Simulation summary

* HfK2MgO4 (C2/m), +1% [001] uniaxial strain: PBE0@PBE theoretical band gap 6.4 eV
* FeSbTe4 (P2/m): DFT (LDA) (remark: doubtful: it includes the strain energy of another functional's geometry) formation energy 0.0 eV/atom
* monoclinic indium monoselenide: PBE+D3 (remark: doubtful: it relaxed to a cell whose proportions differ from the given one's by over 8%; without LO-TO splitting) highest zone-center phonon 216 cm-1 [measured: InSe (gamma (layered), R3m): highest zone-centre phonon 227 cm⁻¹ (Raman)]
* BaSrTi2O6 (Cm), +4.5% shear strain between [100] and [010]: HSE03 theoretical smallest direct gap 3.611 eV [measured: BaSrTi2O6 (alloy, Pm-3m): smallest direct gap 3.96 eV (film, optical transmittance)]
* ordered PbS0.5Se0.5 (P4/mmm): revTPSS formation energy -0.5 eV/atom
* Bi2GeSe2Te2, ultrathin sheet: DFT-r2SCAN (remark: doubtful) electron affinity 4.5 eV
* Nb2O9SnSr3 (P4/mmm): DFT-PBE theoretical band gap 0.0 eV
* FeCoPtNi (Pmmm), -0.75% uniaxial strain along [010]: DFT-PBEsol density of states within about 0.2 eV of the Fermi level 0.730 states/eV per atom, spin polarisation near the Fermi level -41.25 %, largest spin moment on one atom 2.829 μB, energy relative to the unstrained cell 0.418 meV/atom, uniaxial stress, positive in tension -1.322 GPa